SCAN gives ordered YIn₀.₅Ga₀.₅O₃ [P6̄m2] (+3% biaxial strain in the (0001) plane) (remark: doubtful) a hole mass (harmonic mean over directions) of 1.082 m_e.

DFT-PBE gives YInSc₂Al₂N₆ [C2] (+0.8% uniaxial strain along [010]) a lattice constant a of 5.524 Å, a lattice constant b of 9.600 Å, a lattice constant c of 5.521 Å, a density of 5.235 g/cm³, a mean distance to the nearest neighbour of 2.145 Å and a shortest distance from In to its first shell of neighbours of 2.250 Å.

DFT-PBEsol predicts that Sr5Cr5Si6 [Cm] has a density of 3.786 g/cm³, a mean distance to the nearest neighbour of 2.454 Å, a lattice constant a of 10.88 Å, a lattice constant b of 10.65 Å, a lattice constant c of 7.542 Å and a β of the conventional cell of 119.6 °.

DFT (LDA) gives ScGaTe₃ [P3m1] a formation energy of -0.50 eV per atom.

DFT-r2SCAN gives TaW₂Mo₂C₅ [P3m1] (P3m1 order with 17% unlike pairs) a density of 12.56 g/cm³, a mean distance to the nearest neighbour of 2.194 Å, a lattice constant a of 2.934 Å and a lattice constant c of 28.40 Å.

r²SCAN+D3(BJ) gives Ru₁₁Rh [Amm2] (+1.2% biaxial strain in the (010) plane) a density of states within about 0.4 eV of the Fermi level of 0.818 states/eV per atom, an energy relative to the unstrained cell of 8.531 meV/atom and a mean in-plane stress, positive in tension of 8.262 GPa.

DFT-r2SCAN predicts that ordered Na₀.₂₅Li₀.₇₅H₂N [C2] (at 1.5 GPa) (remark: without LO-TO splitting) has a highest zone-center phonon frequency of 3506 cm⁻¹.

rev-vdW-DF2 gives Ge₂SbScTe₅ [P3m1] (on the lattice of Ge2SbGaTe5) a calculated band gap of 0.31 eV.

DFT-PBEsol gives CaVCl₅ [C2/c] (remark: doubtful) a density of states within about 0.4 eV of the Fermi level of 0.435 states/eV per atom and a spin polarisation near the Fermi level of 100 %.

As measured, PdFe (CuAu type, P4/mmm) has an ordered moment of 2.9 μB (for Fe, ordered state). DFT-PBE predicts that PdFe [R3̄m] has a density of states within about 0.2 eV of the Fermi level of 0.912 states/eV per atom, a mean Fermi velocity of 3.723 10⁵ m/s, a spin polarisation near the Fermi level of -69.45 % and a largest spin moment on one atom of 2.918 μB.

DFT-PBEsol predicts that GaAl₁₁ [Amm2] (+2.25% shear strain between [010] and [001]) has a calculated band gap of 0.00 eV.

optB88-vdW gives TaSSe [P6₃mc] (on the lattice of ReSSe) a density of states within about 0.2 eV of the Fermi level of 1.034 states/eV per atom.

Measurements on LuRh2 (Fd-3m) find a volume of 17.04 Å³/atom (diffraction). PET-OMat-S (machine-learned potential) gives C15 LuRh₂ a volume of 17.3 Å³ per atom.

DFT-PBE predicts that Ca₂TiSnO₆ [P4/mmm] (remark: doubtful) has a hole mass (harmonic mean over directions) of 1.196 m_e.

PET-OMat-S (machine-learned potential) predicts that Mn₂PtNi₅ [P4/mmm] (-1% uniaxial strain along [100]) has an energy relative to the unstrained cell of 0.556 meV/atom and a uniaxial stress, positive in tension of -1.474 GPa.

DFT-PBE predicts that V₄TiCN₄ [P3m1] has a volume of 9.0 Å³ per atom.

DFT-r2SCAN predicts that B2 HfCo [Pm-3m] has a net magnetic moment of 0.49 μB per atom.

DFT-r2SCAN gives TiSiO₄ [C2/m] a shortest distance from Ti to its first shell of neighbours of 1.880 Å and a longest distance from Ti to its first shell of neighbours of 1.958 Å.

DFT-r2SCAN gives HfTi2W3N6 [P3m1] (+1% biaxial strain in the (0001) plane) a lattice constant a of 2.919 Å, a lattice constant c of 16.87 Å, a density of 12.14 g/cm³, a mean distance to the nearest neighbour of 2.183 Å, a shortest distance from W to its first shell of neighbours of 2.202 Å and a longest distance from W to its first shell of neighbours of 2.217 Å.

Experiment gives CdS (phase not stated) a band gap of 2.42 eV (direct, bulk). DFT-PBEsol gives CdS [P3₁21] a calculated band gap of 0.51 eV.

r²SCAN+rVV10 predicts that ordered Ta₀.₅Nb₀.₅P [Imm2] (Imm2 order with 33% unlike pairs) (remark: doubtful: it includes the strain energy of another functional's geometry) has a formation energy of -1.06 eV per atom.

revPBE gives a sheet of SnTiSe4 a work function of 5.64 eV.

PBE+D3(BJ) predicts that AgYF2I2 [R3m] (remark: doubtful) has a mean electronic relative permittivity of 4.212 and a long-wavelength refractive index (mean over directions) of 2.052.

In the lab, unstrained Ba2ZrTiO6 (alloy, Pm-3m) shows a band gap of 3.3 eV (diffuse reflectance). HSEsol predicts that Ba2ZrTiO6 [P4mm] (-3% biaxial strain in the (110) plane, other dimensions held) has a calculated band gap of 4.00 eV.